Calculated properties

Formula, Symmetry, System, Theory, Result, experimental value
La2ZrO5, Pnma, temperature: 300, HSE, "lattice thermal conductivity along the most conductive direction at 300 K from the Boltzmann transport equation with HSE06 7.10 W m-1 K-1; average lattice thermal conductivity without isotope scattering at 300 K from the Boltzmann transport equation using HSE06 4.75 W m-1 K-1; four-phonon scattering fraction for heat-carrying phonons at 300 K (BTE, HSE06) 3.7 %; phonon mean free path at 50% cumulative lattice thermal conductivity at 300 K (BTE, HSE06) 59.8 nm; aa component of the lattice thermal conductivity tensor at 300 K (phonon Boltzmann equation, DFT-HSE06) 3.46 W m-1 K-1; κ_ph,b (300 K, HSE06 BTE) 7.10 W m-1 K-1", -
AlTb3S6, Cmc21, temperature: 300, HSE, "lattice thermal conductivity along the most conductive direction at 300 K from the Boltzmann transport equation with HSE06 3.53 W m-1 K-1; average lattice thermal conductivity without isotope scattering at 300 K from the Boltzmann transport equation using HSE06 3.06 W m-1 K-1; four-phonon scattering fraction for heat-carrying phonons at 300 K (BTE, HSE06) 5.3 %; phonon mean free path at 50% cumulative lattice thermal conductivity at 300 K (BTE, HSE06) 65.4 nm; aa component of the lattice thermal conductivity tensor at 300 K (phonon Boltzmann equation, DFT-HSE06) 3.24 W m-1 K-1; κ_ph,b (300 K, HSE06 BTE) 2.38 W m-1 K-1", -
tetragonal MoSrO4, -, temperature: 300, HSE, "lattice thermal conductivity along the most conductive direction at 300 K from the Boltzmann transport equation with HSE06 3.18 W m-1 K-1; average lattice thermal conductivity without isotope scattering at 300 K from the Boltzmann transport equation using HSE06 3.09 W m-1 K-1; four-phonon scattering fraction for heat-carrying phonons at 300 K (BTE, HSE06) 9.6 %; phonon mean free path at 50% cumulative lattice thermal conductivity at 300 K (BTE, HSE06) 11.6 nm; aa component of the lattice thermal conductivity tensor at 300 K (phonon Boltzmann equation, DFT-HSE06) 3.18 W m-1 K-1; κ_ph,b (300 K, HSE06 BTE) 3.18 W m-1 K-1", "thermal conductivity = 4.2 W/(m K) (in the basal plane, 300 K)"
ZrMgO3, R3c, temperature: 300, HSE, "lattice thermal conductivity along the most conductive direction at 300 K from the Boltzmann transport equation with HSE06 11.12 W m-1 K-1; average lattice thermal conductivity without isotope scattering at 300 K from the Boltzmann transport equation using HSE06 10.44 W m-1 K-1; four-phonon scattering fraction for heat-carrying phonons at 300 K (BTE, HSE06) 3.7 %; phonon mean free path at 50% cumulative lattice thermal conductivity at 300 K (BTE, HSE06) 47.2 nm; aa component of the lattice thermal conductivity tensor at 300 K (phonon Boltzmann equation, DFT-HSE06) 9.89 W m-1 K-1; κ_ph,b (300 K, HSE06 BTE) 9.89 W m-1 K-1", -
double perovskite TaInBa2O6, -, temperature: 300, HSE, "lattice thermal conductivity along the most conductive direction at 300 K from the Boltzmann transport equation with HSE06 5.56 W m-1 K-1; average lattice thermal conductivity without isotope scattering at 300 K from the Boltzmann transport equation using HSE06 5.57 W m-1 K-1; four-phonon scattering fraction for heat-carrying phonons at 300 K (BTE, HSE06) 18.4 %; phonon mean free path at 50% cumulative lattice thermal conductivity at 300 K (BTE, HSE06) 8.3 nm; aa component of the lattice thermal conductivity tensor at 300 K (phonon Boltzmann equation, DFT-HSE06) 5.56 W m-1 K-1; κ_ph,b (300 K, HSE06 BTE) 5.56 W m-1 K-1", -
InAsO3, R3m, temperature: 300, HSE, "lattice thermal conductivity along the most conductive direction at 300 K from the Boltzmann transport equation with HSE06 7.56 W m-1 K-1; average lattice thermal conductivity without isotope scattering at 300 K from the Boltzmann transport equation using HSE06 7.00 W m-1 K-1; four-phonon scattering fraction for heat-carrying phonons at 300 K (BTE, HSE06) 12.5 %; phonon mean free path at 50% cumulative lattice thermal conductivity at 300 K (BTE, HSE06) 55.1 nm; aa component of the lattice thermal conductivity tensor at 300 K (phonon Boltzmann equation, DFT-HSE06) 7.56 W m-1 K-1; κ_ph,b (300 K, HSE06 BTE) 7.56 W m-1 K-1", -
Li2GeO3, Cmc21, temperature: 300, HSE, "lattice thermal conductivity along the most conductive direction at 300 K from the Boltzmann transport equation with HSE06 14.32 W m-1 K-1; average lattice thermal conductivity without isotope scattering at 300 K from the Boltzmann transport equation using HSE06 11.08 W m-1 K-1; four-phonon scattering fraction for heat-carrying phonons at 300 K (BTE, HSE06) 6.7 %; phonon mean free path at 50% cumulative lattice thermal conductivity at 300 K (BTE, HSE06) 45.1 nm; aa component of the lattice thermal conductivity tensor at 300 K (phonon Boltzmann equation, DFT-HSE06) 8.03 W m-1 K-1; κ_ph,b (300 K, HSE06 BTE) 10.18 W m-1 K-1", -
Be2CaTe3, Cc, temperature: 300, HSE, "lattice thermal conductivity along the most conductive direction at 300 K from the Boltzmann transport equation with HSE06 2.99 W m-1 K-1; average lattice thermal conductivity without isotope scattering at 300 K from the Boltzmann transport equation using HSE06 2.59 W m-1 K-1; four-phonon scattering fraction for heat-carrying phonons at 300 K (BTE, HSE06) 4.6 %; phonon mean free path at 50% cumulative lattice thermal conductivity at 300 K (BTE, HSE06) 61.6 nm; aa component of the lattice thermal conductivity tensor at 300 K (phonon Boltzmann equation, DFT-HSE06) 2.41 W m-1 K-1; κ_ph,b (300 K, HSE06 BTE) 2.28 W m-1 K-1", -
BiLuSr2O6, P21/c, -, HSE, lattice thermal conductivity along the most conductive direction at 300 K from the Boltzmann transport equation with HSE06 4.03 W m-1 K-1, -
SnZn2SiN4, Pmn21, -, HSE, lattice thermal conductivity along the most conductive direction at 300 K from the Boltzmann transport equation with HSE06 43.43 W m-1 K-1, -
spinel ZnGa2O4, Fd-3m, -, HSE, lattice thermal conductivity along the most conductive direction at 300 K from the Boltzmann transport equation with HSE06 23.32 W m-1 K-1, -
Al4SiO8, C2/m, -, HSE, lattice thermal conductivity along the most conductive direction at 300 K from the Boltzmann transport equation with HSE06 42.67 W m-1 K-1, -